DFT results

Calculations on AuPdHf [I4mm] with BEEF-vdW yield a cell volume per atom of 18.1 A^3/atom.

With SCAN+rVV10, we obtain for SnNa2I4 [Cmmm] a cell volume per atom of 36.8 A^3/atom.

Calculations on Sc6SnTe10 [R-3m] (-1.5% (0001) biaxial strain) with PET-OMAD-S+D3(BJ) (machine-learned potential) yield a cell volume per atom of 26.5 A^3/atom.

With HSE06, we obtain for thallium(I) nitrite (TlNO2) [P3121] (+1.2% (0001) biaxial strain) a cell volume per atom of 17.7 A^3/atom.

With PBEsol, we obtain for BiCoLa4Sb [Amm2] (+3% [100] uniaxial strain) a cell volume per atom of 29.3 A^3/atom.

With MACE-MPA-0 (machine-learned potential), we obtain for bcc indium a cell volume per atom of 27.5 A^3/atom. In experiments on In (I4/mmm), the volume is 25.49 Å³/atom (diffraction).

Calculations on InLi2BS4 [Fmm2] with r2SCAN yield a cell volume per atom of 18.4 A^3/atom.

Calculations on rubidium (Rb) [Im-3m] with vdW-DF yield a cell volume per atom of 75.5 A^3/atom. In the lab, it shows a volume of 88.37 Å³/atom (77 K, diffraction).